Computed values

BaSiSe3 (C2/m) by GGA-PBEsol -> mean electronic relative permittivity 6.493, long-wavelength refractive index (mean over directions) 2.548
Ba2Mg3Si (R-3m) by GGA-PBEsol -> volume 28.2 Å³ per atom
NbTiGe2 (P2/m) by HSE (remark: without LO-TO splitting) -> highest zone-center phonon frequency 304 cm⁻¹
Ba4PN (P2/m) by BEEF-vdW -> calculated band gap 0.00 eV
Ag2CuRu (P4mm) by HSE03 -> density of states within about 0.2 eV of the Fermi level 0.652 states/eV per atom, mean Fermi velocity 4.543 10⁵ m/s
Se5S3 (P1) by rVV10 -> lowest optical phonon at the zone centre (negative if imaginary) 29.71 cm⁻¹
V8Rh (I4/mmm), +2.4% uniaxial strain along [001], other dimensions held by r2SCAN+SOC -> density of states within about 0.2 eV of the Fermi level 1.115 states/eV per atom
TeSe2 (C2/m), ε_[001] = +1%, uniaxial by r2SCANh -> calculated band gap 0.77 eV
NiAg3In2 (P-3m1) by GGA-PBEsol -> bulk modulus 113 GPa
Rb2BiSbO4 (C2), ε_[100] = -3%, uniaxial by vdW-DF-cx (remark: doubtful: it relaxed to a cell whose proportions differ from the given one's by over 8%) -> volume 20.0 Å³ per atom
In4AlSbP4 (Imm2) by BEEF-vdW -> volume 27.3 Å³ per atom
La2Ni2ON3 (Fmmm) by GGA-PBEsol -> density of states within about 0.4 eV of the Fermi level 0.770 states/eV per atom, shear modulus (Hill average) 85.28 GPa, Young's modulus (Hill average) 219.4 GPa, highest zone-centre vibration of the computed cell 687.5 cm⁻¹, Poisson's ratio (Hill average) 0.286, longitudinal speed of sound in a polycrystal 6.204 km/s
NbTa5C6 (P-3m1) by r²SCAN -> density 13.30 g/cm³, mean distance to the nearest neighbour 2.228 Å, lattice constant a 3.155 Å, lattice constant c 15.49 Å, mean distance from the Nb site to its 6 nearest neighbours 2.249 Å
HfNiCuAl (Imm2) by HSE -> density of states within about 0.4 eV of the Fermi level 0.322 states/eV per atom
α-Mg2C3 by r²SCAN -> calculated smallest direct gap 2.986 eV
AgAsO3 (R-3) by r²SCAN -> density 6.421 g/cm³, mean distance to the nearest neighbour 1.946 Å, lattice constant a 4.905 Å, lattice constant c 17.19 Å, mean distance from the Ag site to its 3 nearest neighbours 2.380 Å
Li3AsSe4 (P-43m) by GGA-PBEsol -> bulk modulus 27 GPa
AgCuAl2 (Pmmm) by GAM -> density of states within about 0.2 eV of the Fermi level 0.321 states/eV per atom, mean Fermi velocity 9.238 10⁵ m/s
TiCr5Se6 (P-31m) by LDA (remark: doubtful) -> net magnetic moment 1.24 μB per atom
OsOCl2 (Immm) by r2SCAN+D3(BJ) -> formation energy -0.86 eV per atom
Ga2Al2AsSb3 (R3m) by GGA-PBEsol -> formation energy -0.15 eV per atom
Mn2Rh2BiSb (P-4m2) by AM05 (remark: doubtful: it includes the strain energy of another functional's geometry) -> energy of mixing from MnRhSb and MnRhBi in the F-43m structure 2.280 meV/atom
In3Al2N5 (Imm2) by PET-MAD-S 1.6+D3(BJ) (machine-learned potential) -> mean lattice thermal conductivity at 300 K 58.60 W/(m K), mean lattice thermal conductivity at 300 K with a single isotope of each element 59.09 W/(m K)
Ti6O (P-31m), +1.2% uniaxial strain along [0001] by HSE -> volume 15.1 Å³ per atom [observed: unstrained Ti6O (P-31m): volume = 15.43 Å³/atom (diffraction)]